Relaxed structures from a DFT study of interstitial Cr in Bi2Se3 (R-3m)

They can include metastable forms and reference structures, such as a clean host or a free molecule. Learned potentials proposed many of the starting structures, and made any amorphous part.

A periodic cell (Bi20CrSe30, charge +6), relaxed in DD-RSH-CAM:
51
Lattice="-10.3616 3.5894 0 -4.1447 -4.7858 -9.76 -6.217 -5.9823 9.76" pbc="T T T"
Bi -12.429 -2.604 -7.936
Bi -8.339 -2.421 -7.83
Se -14.456 -3.6 -6.259
Se -10.36 -3.629 -6.282
Se -6.236 -3.534 -6.324
Se -12.514 0.226 -6.24
Se -16.613 -4.804 -3.591
Se -12.445 -4.751 -3.597
Se -8.301 -4.792 -3.607
Se -14.582 -1.187 -3.552
Se -10.378 -1.184 -3.525
Se -6.251 -1.215 -3.496
Bi -6.298 -5.979 -2.099
Bi -14.531 -5.947 -2.081
Bi -12.476 -2.351 -2.077
Bi -18.668 -5.98 -1.989
Bi -10.386 -5.949 -2.016
Bi -8.331 -2.466 -2.036
Bi -4.353 -2.468 -1.862
Bi -10.145 1.123 -1.906
Se -16.549 -7.179 -0.054
Se -8.345 -7.205 -0.104
Se -12.465 -7.144 -0.063
Se -20.676 -7.162 -0.014
Se -10.383 -3.58 -0.006
Se -6.259 -3.626 -0.049
Se -4.1 -0.001 0
Se -14.459 -3.626 0.068
Se -12.516 -0.024 0.084
Se -8.217 0.027 0.071
Bi -10.429 -8.415 1.718
Bi -16.57 -4.844 1.719
Bi -8.347 -4.694 1.739
Bi -12.607 -4.671 1.838
Bi -14.324 -1.077 1.862
Bi -6.122 -1.25 2.005
Bi -10.331 -1.243 1.984
Bi -2.02 -1.178 1.982
Se -14.586 -5.965 3.393
Se -10.144 -6.076 3.535
Se -6.445 -6.098 3.525
Se -12.446 -2.378 3.473
Se -8.247 -2.422 3.459
Se -4.026 -2.369 3.53
Cr -8.278 -7.178 4.292
Se -10.313 -3.576 6.239
Se -14.468 -3.679 6.264
Se -6.205 -3.569 6.254
Se -8.271 -7.225 6.564
Bi -12.324 -4.796 7.801
Bi -8.284 -4.607 7.919

A periodic cell (Bi20CrSe30, charge +6, net moment 2 μB), relaxed in DD-RSH-CAM with forces of up to 0.12 eV/Å left:
51
Lattice="-10.3616 3.5894 0 -4.1447 -4.7858 -9.76 -6.217 -5.9823 9.76" pbc="T T T"
Bi -12.426 -2.586 -7.937
Bi -8.341 -2.409 -7.849
Se -12.545 0.03 -6.352
Se -14.458 -3.619 -6.273
Se -10.359 -3.611 -6.284
Se -6.256 -3.515 -6.317
Se -16.652 -4.788 -3.587
Se -8.308 -4.773 -3.588
Se -12.465 -4.748 -3.601
Se -14.575 -1.188 -3.532
Se -10.343 -1.188 -3.513
Se -6.215 -1.237 -3.498
Bi -6.305 -5.97 -2.072
Bi -14.548 -5.944 -2.099
Bi -12.45 -2.369 -2.051
Bi -18.681 -5.972 -1.978
Bi -10.398 -5.951 -2.023
Bi -8.324 -2.441 -2.022
Bi -10.153 1.118 -1.865
Bi -4.315 -2.479 -1.845
Se -16.581 -7.189 -0.08
Se -8.364 -7.181 -0.101
Se -12.495 -7.101 -0.067
Se -10.402 -3.564 -0.063
Se -6.22 -3.647 -0.016
Se -8.206 0.008 0.049
Se -4.106 -0.009 0.013
Se -14.449 -3.604 0.052
Se -12.463 -0.009 0.07
Bi -16.59 -4.846 1.738
Bi -10.441 -8.385 1.752
Bi -12.603 -4.672 1.828
Bi -8.36 -4.723 1.791
Bi -14.334 -1.082 1.865
Bi -6.129 -1.259 2.03
Bi -10.351 -1.246 1.971
Bi -2.021 -1.169 1.981
Se -6.331 -5.975 3.418
Se -14.583 -5.947 3.39
Se -10.165 -6.079 3.52
Se -12.418 -2.377 3.48
Se -8.272 -2.415 3.489
Se -4.042 -2.37 3.545
Cr -8.187 -7.258 4.277
Se -10.317 -3.583 6.215
Se -6.244 -3.584 6.246
Se -14.453 -3.669 6.286
Se -8.267 -7.192 6.638
Bi -12.331 -4.797 7.784
Bi -8.295 -4.604 7.923
Se -16.566 -2.389 9.75

A periodic cell (Bi20CrSe30, charge +5, net moment 1 μB), relaxed in DD-RSH-CAM:
51
Lattice="-10.3616 3.5894 0 -4.1447 -4.7858 -9.76 -6.217 -5.9823 9.76" pbc="T T T"
Bi -12.404 -2.568 -7.959
Bi -8.309 -2.399 -7.83
Se -12.419 -0.028 -6.387
Se -14.443 -3.586 -6.295
Se -10.349 -3.604 -6.298
Se -6.217 -3.527 -6.305
Se -16.625 -4.791 -3.564
Se -12.439 -4.751 -3.567
Se -8.299 -4.787 -3.572
Se -14.534 -1.188 -3.53
Se -10.338 -1.189 -3.519
Se -6.217 -1.237 -3.515
Bi -6.283 -5.969 -2.059
Bi -14.543 -5.945 -2.064
Bi -18.68 -5.961 -1.977
Bi -10.391 -5.95 -1.994
Bi -12.44 -2.372 -2.048
Bi -8.308 -2.433 -2.02
Bi -4.307 -2.465 -1.851
Bi -10.147 1.13 -1.883
Se -16.566 -7.202 -0.089
Se -8.307 -7.175 -0.089
Se -12.448 -7.092 -0.021
Se -14.436 -3.586 0.033
Se -10.389 -3.56 -0.048
Se -6.222 -3.622 -0.031
Se -8.23 -0.021 0.022
Se -4.134 -0.004 0.009
Se -12.497 -0.026 0.083
Bi -16.55 -4.841 1.718
Bi -10.427 -8.387 1.772
Bi -12.581 -4.657 1.834
Bi -8.346 -4.718 1.789
Bi -14.352 -1.064 1.862
Bi -10.33 -1.22 1.969
Bi -6.129 -1.235 2.002
Bi -2.013 -1.157 1.961
Se -6.429 -6.099 3.427
Se -14.556 -5.937 3.399
Se -10.232 -5.985 3.504
Se -8.274 -2.415 3.475
Se -4.061 -2.362 3.525
Se -12.428 -2.348 3.471
Cr -8.332 -7.307 4.277
Se -10.331 -3.576 6.226
Se -14.473 -3.655 6.276
Se -6.264 -3.578 6.264
Se -8.252 -7.142 6.643
Bi -12.347 -4.798 7.775
Bi -8.304 -4.578 7.938
Se -6.212 -5.975 9.749

A periodic cell (Bi20CrSe30, charge +6, net moment 2 μB), relaxed in DD-RSH-CAM:
51
Lattice="-10.3616 3.5894 0 -4.1447 -4.7858 -9.76 -6.217 -5.9823 9.76" pbc="T T T"
Bi -12.505 -2.456 -7.846
Bi -8.372 -2.3 -7.835
Se -6.033 -3.44 -6.357
Se -12.646 0.142 -6.362
Se -10.394 -3.528 -6.275
Se -14.478 -3.658 -6.24
Cr -4.145 -2.389 -4.881
Se -16.624 -4.738 -3.575
Se -8.323 -4.757 -3.541
Se -12.464 -4.726 -3.53
Se -10.278 -1.278 -3.474
Se -6.003 -1.334 -3.403
Se -14.48 -0.995 -3.446
Bi -6.303 -5.929 -2.051
Bi -18.674 -5.985 -2.037
Bi -10.407 -5.985 -2.026
Bi -14.546 -5.902 -2.023
Bi -12.317 -2.39 -1.952
Bi -8.285 -2.492 -1.88
Bi -10.265 1.1 -1.927
Bi -4.122 -2.386 -1.552
Se -12.513 -7.193 -0.155
Se -8.255 -7.128 -0.153
Se -10.355 -3.579 -0.119
Se -16.543 -7.237 -0.013
Se -8.317 0.061 0.006
Se -14.514 -3.601 0.104
Se -6.252 -3.647 0.14
Se -12.348 0.012 0.144
Se -4.119 0.037 0.09
Bi -10.376 -8.381 1.545
Bi -12.545 -4.785 1.942
Bi -16.581 -4.687 1.868
Bi -8.195 -4.833 2.039
Bi -10.315 -1.278 2.015
Bi -2.004 -1.259 1.989
Bi -14.452 -1.194 2.01
Bi -6.179 -1.198 2.038
Se -10.387 -6.184 3.431
Se -6.178 -6.008 3.526
Se -14.586 -5.899 3.465
Se -12.401 -2.454 3.519
Se -8.234 -2.443 3.569
Se -4.116 -2.341 3.55
Se -6.231 -3.648 6.205
Se -10.374 -3.526 6.237
Se -14.455 -3.66 6.276
Se -8.475 -7.333 6.351
Bi -12.349 -4.723 7.845
Bi -8.346 -4.727 7.765
Se -16.583 -2.435 9.672
